Al1 Ni1 Pd4 Pt8 (#38) | r2SCAN | crystal density: 16.65 g cm⁻³ | E_hull (compound itself excluded from the hull): 28 meV/atom | cohesive energy of the solid: 5.24 eV atom⁻¹ | total density of states (TDOS) at EF: 1.03 per eV per atom
Ge1 Nb2 O10 Rb2 Sr2 (#123) | r2SCAN | crystal density: 5.38 g cm⁻³ | E_hull (compound itself excluded from the hull): 30 meV/atom | cohesive energy of the solid: 5.69 eV atom⁻¹
Cu1 Nd3 O6 (#12) | HSE06 (remark: 4f levels left out) | theoretical electronic band gap: 2.36 eV
In1 Li1 O2 (#12) | r2SCAN | B0: 116 GPa
ordered Hg0.25Cd0.75Te (#121), interstitial H atom | r2SCAN+rVV10, against HSE06's band edges | depth ΔE of the deepest defect level from the closer of Ec and Ev: 0.11 eV | EC − ED: 0.11 eV | acceptor ionization energy ΔEA from the valence band edge: 1.04 eV | formation energy of interstitial H⁺ with the Fermi level at the valence band maximum: 1.13 eV
Na1 Te2 (#58) | r2SCAN+rVV10 | crystal density: 4.79 g cm⁻³ | cohesive energy of the solid: 2.52 eV atom⁻¹ | total density of states (TDOS) at EF: 0.304 per eV per atom
Bi6 S5 Se2 Te4 Zn2 (#164) | r2SCAN+rVV10 | B0: 34 GPa
Nb3Hg (P4/nmm), (001) surface | r2SCAN | vacuum work function: 4.41 eV
C15 ZrFe2 | PBEsol | rigidity modulus: 74 GPa | modulus of elasticity in tension: 195 GPa [experiment: shear modulus = 75.6 GPa (longitudinal and transverse sound velocities), Young's modulus = 186 GPa (polycrystal, sound velocities)]
Li2 S4 Si1 Zn1 (#31) | r2SCAN+rVV10 | rigidity modulus: 22 GPa | modulus of elasticity in tension: 57 GPa
N1 Ta8 Ti1 (#129) | r2SCAN | ΔEf: -0.34 eV atom⁻¹
Al1 Au2 In1 Th1 (#62) | r2SCAN | net magnetic moment μ: 0.00 μ_B/atom
In1 Sc1 Se3(010) slab (#36) | r2SCAN+rVV10 | valence band maximum below the vacuum level: 6.51 eV
Ge1 Pt5 Sn4 Ta4 (#82) | r2SCAN | ΔEf: -0.54 eV atom⁻¹
Ba2 Mg1 S3 (#62) | r2SCAN+U ΔSCF, scaled to measurement | estimated lowest 4f→5d absorption energy of Ce³⁺: 3.02 eV
Lu1 N4 Pa3 (#129) | r2SCAN | B0: 221 GPa